First-principles data

Crystal  Symmetry  Case  Method  Remark  Result  lab value
NaKSe  F-43m  (110) slab, film 7.7 angstroms in thickness  PBEsol  -  conduction band minimum below the vacuum level 2.20 eV  -
GaAlAsSb  Cm  -  PBEsol  -  average electron effective mass 0.04 m_e  -
B1 HfN  -  (001) slab, film 13.5 angstroms in thickness  PBE  -  electron work function 2.21 eV  HfN (Fm-3m): work function 3.7 eV
zinc-blende SnC  -  (110) slab, d_slab = 5.4 Å, hydrogen termination  PBE  -  valence band maximum below the vacuum level 4.74 eV  -
LiNa3Cl4  Pm-3m  -  PBE+D3(BJ)  doubtful: the cell and its end members may not have kept one structure  ΔH_mix relative to NaCl (Fm-3m) and LiCl (Fm-3m) 28.01 meV atom⁻¹  -
SnMg2Se3  Immm  bismuth at the tin position, 1/5 substitution  PW91  doubtful: it includes the strain energy of another functional's geometry  substitutional energy 1.23 eV  -
Sb2Te3  R-3m  2D sheet, layer count 1  PBE+D3(BJ)  -  cleaving energy 0.48 J/m^2  -
TiHfO4  Pc  (010) slab, film 15.8 angstroms in thickness  optB88-vdW  -  valence band maximum below the vacuum level 8.24 eV  -
Al3CuNiPt  R3m  lead at the platinum position, with 14.3% lead  PBEsol  -  mean density of states in a window of roughly ±0.4 eV centred on EF 0.498 states/eV per atom  -
MgSb2O6  P42/mnm  (100) surface, 9.5 Å film  r2SCAN  -  theoretical direct gap Eg,dir 2.300 eV  bulk MgSb2O6 (P42/mnm): optical gap 4.3 eV (powder, optical)
2H-GaCuO2  -  neutral gallium-on-copper antisite defect, vs. pure elements, 32 atoms/cell  PBEsol  -  formation enthalpy 0.16 eV  -
AlGaInAs3  P3m1  (11-20) slab, film 4.2 angstroms in thickness  PET-MAD-S 1.6+D3(BJ) (machine-learned potential)  -  surface energy 0.66 J/m^2  -